Simulation summary

[LAK] InAuO (Cmme): volume = 22.3 Å³/atom
[LDA] VSnS2Se2, sheet: lattice constant a = 3.366 Å, lattice constant b = 6.393 Å, mean distance to the nearest neighbour = 2.403 Å, height between the outermost atoms = 2.989 Å
[HSE06@PBE] Sr2MgWO6 (I4/m): computed smallest direct gap = 4.765 eV [lab value: optical gap = 3.6 eV (at room temperature, from the onset of optical absorption)]
[PBE] ZnO (zinc oxide), -2% axial strain in the [0001] direction (remark: without LO-TO splitting): highest zone-center phonon = 514 cm-1 [lab value: unstrained ZnO (P63mc): highest zone-centre phonon = 551.7 cm⁻¹ (single crystal, 10 K, inelastic neutron scattering)]
[r2SCAN] ordered Ba0.75Ca0.25 (Pm-3m, No. 221): energy relative to the P63/mmc structure = 8.51 meV/atom
[PBEsol] ZrTaNb4N6 (C2/m), +2% biaxial strain in the (100) plane: computed band gap = 0.00 eV
[PBE+U] KMn7O12 (Im-3, No. 204): volume = 10.5 Å³/atom
[rVV10] Ge3S2Se2Sn (Pm, No. 6), +2.4% (001) biaxial strain: energy relative to the unstrained cell = 6.760 meV/atom, mean in-plane stress, positive in tension = 1.714 GPa
[AM05] H2HgO4Si (Pm, No. 6): computed smallest direct gap = 1.151 eV
[optB88-vdW] 1T-hafnium diselenide (P-3m1, No. 164): volume = 25.7 Å³/atom
[r2SCAN] ordered Ge0.75Si0.25O2 (Cmmm, No. 65), (100) biaxial strain, ε∥ = +1.5%, ε⊥ = 0: electron effective mass = 0.28 m_e
[revPBE+D3(BJ)] pyrite-type zinc diselenide (Pa-3, No. 205): computed smallest direct gap = 0.890 eV
[PBE] AlMo2N6Zr3 (P3m1, No. 156), +3% uniaxial deformation along [0001], cell otherwise fixed: density of states within about 0.4 eV of the Fermi level = 0.352 states/eV per atom
[PBEsol] Ba2O9SrTi3 (Amm2, No. 38): volume = 12.4 Å³/atom
[PBE] wurtzite beryllium oxide (P6_3mc, No. 186), +3.6% (0001) biaxial strain: static dielectric constant = 8.2 [lab value: unstrained BeO (P63mc): static permittivity = 7.35 (293 K, dielectric measurement at 2 MHz)]
[PBE+D3(BJ)] cubic aluminum nitride (F-43m, No. 216) (remark: without LO-TO splitting): highest zone-center phonon = 655 cm-1 [lab value: AlN (F-43m): highest zone-centre phonon = 646 cm⁻¹ (film, infrared spectroscopic ellipsometry)]
[PBEsol] ordered Ta0.5Nb0.5N (Imm2, No. 44) (remark: doubtful): static dielectric constant = 25.2
[MACE-MPA-0+D3(BJ) (machine-learned potential)] TlNbC2 (P63mc) (remark: without LO-TO splitting): highest zone-center phonon = 553 cm-1
[MACE-MPA-0 (machine-learned potential)] Se4SnZr, free-standing 2D crystal: mean in-plane Young's modulus of the sheet = 48.43 N/m
[LDA] CdMnSe2 (Cm, No. 8), +1.5% axial strain in the [001] direction: largest spin moment on one atom = 3.980 μB
[MACE-MPA-0 (machine-learned potential)] Ba2HgO4Zn (P4/mmm, No. 123): lowest optical phonon at the zone centre (negative if imaginary) = 45.48 cm⁻¹
[PBE] In2AsSb (P3m1): volume = 32.7 Å³/atom
[PBEsol] InLi2Pd (F-43m, No. 216), +0.75% axial strain in the [111] direction: lattice constant a = 6.312 Å, density = 6.209 g/cm³, mean distance to the nearest neighbour = 2.726 Å, shortest distance from Pd to its first shell of neighbours = 2.725 Å, longest distance from Pd to its first shell of neighbours = 2.757 Å, mean transverse strain = -0.199 %
[PBE0@PBE] beta-platinum(II) iodide, sheared by +3% between the [100] and [010] axes: computed band gap = 2.37 eV
[PBE+D3(BJ)] CsCl-type LiAg (Pm-3m): density of states within about 0.2 eV of the Fermi level = 0.302 states/eV per atom, mean Fermi velocity = 9.937 10⁵ m/s, shear modulus (Hill average) = 18.10 GPa, Young's modulus (Hill average) = 48.97 GPa, elastic constant C11 = 62.87 GPa, elastic constant C12 = 51.83 GPa
[PBE] TlGaSeTe (P4/mbm): electron effective mass = 0.40 m_e
[rVV10] YIn2GaO6 (P-6m2): volume = 13.7 Å³/atom
[PBE] CdS6Sb2Ti (R3, No. 146): electron effective mass = 0.59 m_e
[LDA] ordered WSe0.5Te1.5 (P3m1, No. 156) (remark: doubtful: it includes the strain energy of another functional's geometry): formation energy = -0.20 eV/atom
[PBE] AlGaN3Y (Cm, No. 8), +1.5% axial strain in the [100] direction: lattice constant a = 5.944 Å, lattice constant b = 10.19 Å, lattice constant c = 5.207 Å, density = 4.793 g/cm³, mean distance to the nearest neighbour = 1.984 Å, shortest distance from Ga to its first shell of neighbours = 1.952 Å
[PBEsol] NaCoZr2F11 (C2/m), +2% uniaxial strain along [010]: lattice constant a = 9.071 Å, lattice constant b = 6.847 Å, lattice constant c = 7.719 Å, density = 3.653 g/cm³, mean distance to the nearest neighbour = 2.036 Å, shortest distance from F to its first shell of neighbours = 1.944 Å [lab value: NaCoZr2F11 (C2/m): a = 9.037, b = 6.7, c = 7.725 Å (diffraction, on the paper's own axes)]
[PBE+U] As2FeMnO7 (C2, No. 5): magnetic moment = 0.00 μB/atom